DFT-HSE06 predicts that AlPO4·6H2O (P63mc) has a calculated least direct gap of 7.16 eV.

DFT-PBE gives LiAu2As (C2) a density of 9.83 g/cm³, an energy above competing phases of 12 meV/atom and a cohesive energy of 2.99 eV/atom.

r²SCAN+D4 predicts that Si3H3OBr7·2H2O (P1) (no spin) has a formation energy of -0.92 eV per atom.

DFT-r2SCAN gives CuNi2Ti (P4/mmm) a volume of 11.9 Å³ per atom.

DFT-PBEsol gives Tc2N (P63/mmc) a density of 10.60 g/cm³ and a states at Fermi level of 0.47 per eV per atom.

DFT-r2SCAN gives AlMn3 (I4/mmm) a largest atomic moment of 3.61 μB, a magnetisation of 0.44 T, a size of the spin polarisation at Fermi level of 79 % and a lead of parallel spins over the best other order of -146.1 meV per magnetic atom.

DFT-r2SCAN predicts that Fe2LiF6 (C2) has a density of 3.86 g/cm³, an energy above competing phases of 30 meV/atom, a cohesive energy of 4.48 eV/atom and a states at Fermi level of 0.16 per eV per atom.

DFT-r2SCAN predicts that dinickel silicide (Cmc21) has a density of 7.52 g/cm³, an energy above competing phases of 36 meV/atom, a cohesive energy of 5.15 eV/atom and a states at Fermi level of 0.48 per eV per atom. As measured, Ni2Si (Pnma) has a density of 7.21 g/cm³ (290 K).

DFT (LDA) gives Na6Si2O8 (P1) (compare: mixture) a volume in LDA of 11.67 Å³ per atom and a formation energy in LDA of -2.240 eV per atom.

DFT-HSE06 gives CdBaLi2As2 (Pmc21) a calculated band gap of 1.06 eV.

r²SCAN+rVV10 gives RbTl3CO3Cl2 (Pm) (anion: Cl) an energy of hydrolysis to HCl of 1.30 eV per H₂O.

DFT-HSE06 gives NaKO (Fddd) a net magnetic moment of 0.00 μB per atom.

DFT-r2SCAN predicts that RuMnY2O6 (P21/c) has a largest atomic moment of 2.82 μB, a magnetisation of 0.31 T and a lead of parallel spins over the best other order of 23.2 meV per magnetic atom.

r²SCAN+rVV10 predicts that Tl2ReF6 (Fm-3m) has a shear modulus of 7 GPa and a Young's modulus of 20 GPa.

r²SCAN+U gives sodium ferrite (I-4) a formation energy of -1.70 eV per atom. Measurements on NaFeO2 (phase not stated) find a formation enthalpy of -706.1 kJ/mol (298.15 K).

r²SCAN+rVV10 gives Cs2Zn3S4 (Ibam) a formation energy of -1.19 eV per atom.

DFT-r2SCAN predicts that ZnBa2S3 (C2/m) has a volume of 27.6 Å³ per atom. In the lab, ZnBa2S3 (Pnma) shows a volume of 26.74 Å³/atom (diffraction).

DFT-r2SCAN predicts that Ba3NiGe5 (R32) has a volume of 26.6 Å³ per atom.

DFT-r2SCAN gives IrSb (P63/mmc) a shear modulus of 67 GPa and a Young's modulus of 178 GPa.

r²SCAN+rVV10 gives GaBa2O3Cl (P4/nmm) a volume of 17.4 Å³ per atom.

DFT-r2SCAN gives CrScC2 (P63/mmc) (NM calculation) a formation energy of -0.36 eV per atom.

rev-vdW-DF2 gives copper monobromide (P3121) a formation energy of -0.21 eV per atom. As measured, CuBr (A) has a formation enthalpy of -25 kcal/mol (298 K).

DFT-HSE06 gives TiB4O8 (I41/a) a volume of 12.2 Å³ per atom.

DFT-r2SCAN predicts that Ni4HfSi2 (P42/mnm) (NM calculation) has a density of 9.03 g/cm³, a cohesive energy of 5.54 eV/atom and a states at Fermi level of 0.63 per eV per atom.